Computed values

cubic HfV₂O₇ (space group Pa3̄), ε_biax = +2.4% in the (111) plane by PET-OMat-S (machine-learned potential) => volume 18.5 Å³/atom; vs measured: unstrained HfV2O7 (Pa-3): volume 16.77 Å³/atom (diffraction)
HfNiSi2 (space group Pmm2) by PBEsol => lattice constant a 3.724 Å, lattice constant b 12.76 Å, lattice constant c 4.875 Å, density 8.412 g/cm³, mean distance to the nearest neighbour 2.432 Å, shortest distance from Si to its first shell of neighbours 2.327 Å
orthorhombic Al₄P₃As (space group Amm2) by PBE => static dielectric constant 10.7
orthorhombic FePt₂Ni₉ (space group Cmmm), +4.5% (001) biaxial strain, out-of-plane dimension fixed by EAM (force field) => energy relative to the unstrained cell 50.32 meV/atom, mean in-plane stress, positive in tension 13.80 GPa
tetragonal CoPd₃ (space group P4/mmm) by PBEsol => formation energy 0.13 eV/atom
perovskite KNiF₃, ε_biax = -0.75% in the (001) plane by MACE-MPA-0 (machine-learned potential) (remark: not the ground state) => volume 13.3 Å³/atom
tetragonal HfTiO₄ (space group P4̄m2) by AM05 (remark: doubtful: it includes the strain energy of another functional's geometry) => formation energy -3.26 eV/atom; vs measured: HfTiO4 (orthorhombic alpha-PbO2 type, disordered, Pbcn): formation enthalpy -2034 kJ/mol (powder, 298 K, oxide-melt solution calorimetry with tabulated oxide enthalpies)
AlB3N4 (space group P3m1), -2% biaxial strain in the (11-20) plane by r2SCAN+D4 => hole mass (harmonic mean over directions) 0.975 m_e